PET-OMat-S (machine-learned potential) predicts that rhombohedral C2 Si1 Ti1 [R3m] (uniaxial strain ∥ [0001]: +2%) has a softest optical mode frequency at q = 0 (negative if unstable) of 159.7 cm^-1.
GW (G₀W₀@PBE) predicts that KO3Cl phase II [R3m] has a theoretical bandgap energy of 8.50 eV. Experimentally, KO3Cl (P21/m) has a band gap of 8.0 eV (reflection and photoemission yield spectra).
HSE06 predicts that hexagonal S2 Sc1 Tl1 [P6_3/mmc] has a theoretical direct gap Eg,dir of 2.683 eV.
MACE-MPA-0 (machine-learned potential) gives Cd5S2Se3 [C2/m] (+6.75% shear strain between [100] and [010]) a strain energy Es of 9.064 meV atom⁻¹ and a shear stress τ of 1.854 GPa.
PBEsol predicts that hexagonal Ag1 Co1 [P-6m2] has an atomic volume of 13.7 Å^3/atom.
LDA predicts that a nanosheet of Ge2 S1 Se1 has an ionisation energy of 4.51 eV.
PBEsol gives trigonal B1 Ga4 In1 N6 [P3m1] a lattice parameter a of 3.146 Å, a unit-cell edge length c of 15.55 Å, a calculated density of 6.088 g/cm³ and an average distance from each atom to its closest neighbor of 1.859 Å.
AM05 gives MnP-type WP [Pnma] (+2.25% biaxial strain in the (001) plane, other dimensions held) a density of states N(E) averaged over approximately EF ± 0.2 eV of 0.459 states/eV per atom.
r2SCAN predicts that L12 Ni3Ge [Pm-3m] has a mean Fermi speed of 1.689 10⁵ m/s.
MACE-MPA-0 (machine-learned potential) predicts that hexagonal Hf7 N8 Zr1 [P-6m2] has a bulk modulus B of 265 GPa.
r2SCAN gives rhombohedral Mg4 Se3 Te1 [R3m] ((0001) biaxial strain, ε = -1%) a CBM effective mass of 0.21 m_e.
PBEsol gives tetragonal Ag1 Gd1 O1 Se1 [I4_1md] a highest spin moment of any atom of 6.754 μ_B.
LDA predicts that orthorhombic boron nitride (BN) [Fmm2] (uniaxial strain ∥ [001]: -3%) has an atomic volume of 8.3 Å^3/atom. Experimentally, unstrained BN (F-43m) has a volume of 5.91 Å³/atom (diffraction).
HSE03 predicts that monoclinic Hf1 O8 Ti1 V2 [Pm] ((010) biaxial strain, ε = +2.4%) has a highest spin moment of any atom of 0.984 μ_B.
PET-OMat-S (machine-learned potential) gives cubic In1 Pd2 Sc1 [Fm-3m] (in the unit cell of ScAg2In) a VRH shear modulus G of 22.44 GPa, a VRH-averaged elastic modulus E of 61.12 GPa, an elastic tensor component C11 of 89.11 GPa, an elastic tensor component C12 of 66.12 GPa, an elastic tensor component C44 of 35.04 GPa and a polycrystalline Poisson's ratio ν (Hill average) of 0.362.
rev-vdW-DF2 gives trigonal B1 N2 Sc1 [P3m1] (in the unit cell of AlBN2) an average distance from each atom to its closest neighbor of 1.753 Å and an average distance from the Sc site to its first coordination shell of 1.929 Å.
MACE-MPA-0 (machine-learned potential) predicts that cubic Ba1 O6 Sn1 Sr1 Ti1 [F-43m] (remark: without LO-TO splitting) has a highest Γ-point phonon frequency of 742 cm^-1.
LDA predicts that WMo3N2 [Imm2] has an atomic volume of 11.7 Å^3/atom.
PBEsol predicts that tetragonal Ca1 Ga1 Nb1 O6 Sr1 [I-4] (remark: doubtful) has a CBM effective mass of 1.85 m_e.
PBEsol predicts that trigonal Mg1 O3 Zn2 [P3m1] (remark: doubtful) has a one-third of the trace of the high-frequency dielectric tensor of 4.325 and an isotropically averaged refractive index n(λ → ∞) of 2.080.
HSE06@PBE gives trigonal Mo2 Se3 Te1 [P3m1] (uniaxial strain ∥ [11-20]: +1%, transverse dimensions constant) a theoretical bandgap energy of 1.00 eV. Measurements on Mo2 Se3 Te1 (alloy, P63/mmc) find an optical gap of 1.42 eV (1 layer, photoluminescence peak).
LDA gives rhombohedral scandium oxide (Sc2O3) [R-3c] an atomic volume of 11.2 Å^3/atom. Experiment gives Sc2O3 (Ia-3) a volume of 11.96 Å³/atom (diffraction).
PBE+D3(BJ) predicts that Zr2S3Se [P-3m1] has a theoretical bandgap energy of 0.00 eV.
PET-OMAD-S (machine-learned potential) gives tetragonal tin antimonide (SnSb) [P4/mmm] (uniaxial strain ∥ [110]: +1.5%) a strain energy Es of 0.853 meV atom⁻¹ and a tension-positive uniaxial stress of 0.640 GPa.